compound	symmetry	system	functional	remark	calculated energy band gap [eV]	measured
Mg2ZnN2	C2/m	-	DD-r2SCANH	-	2.22	-
La-Ni-In compound La₄NiIn₃	Pmm2, no. 25	-	HSE12s	-	0.00	-
CdHg3Te4	Amm2	+1.8% shear strain between [001] and [100]	DFT (r2SCAN)	-	0.00	-
LiNaMoO₄ (lithium sodium molybdenum oxide)	I4̄, no. 82	-	hybrid DFT (HSE06)	-	6.16	-
ZrSi2	Cmcm	+3% uniaxial strain along [100]	hybrid DFT (HSE06)	-	0.00	unstrained ZrSi2 (Cmcm): band gap 0 eV (metallic, no gap)
ZrSnPt₃Se₁₀ (zirconium tin platinum selenide)	P3m1, no. 156	at 1.5 GPa	rVV10	-	0.00	-
Li₄AgCl₅ (lithium silver chloride)	R3m, no. 160	uniaxial strain ε = -2% along [11̄00]	r2SCAN+D4	-	3.21	-
TiP-type AsZr	-	shear strain of +5.4% between the [112̄0] and [0001] directions	HSE12	-	0.00	unstrained AsZr (P63/mmc): band gap 0 eV (metallic, no gap)
Ge₃S₂Se₃Sn₂	R3m, no. 160	at 2 GPa	DFT (r2SCAN)	doubtful: the gap is so narrow that the bands may be crossed or inverted	0.13	-
YAlO3	Pnma	-2.4% biaxial strain in the (001) plane, other dimensions held	LAK	-	6.31	-
ordered Cd₀.₂₅Zn₀.₇₅S	Amm2, no. 38	-	GW (G0W0@r2SCAN)	-	3.19	Cd0.25Zn0.75S (alloy, P63mc): band gap 3.2 eV (film, optical absorption)
As₃GaIn₃P	Amm2, no. 38	-	hybrid DFT (HSE06)	-	0.42	-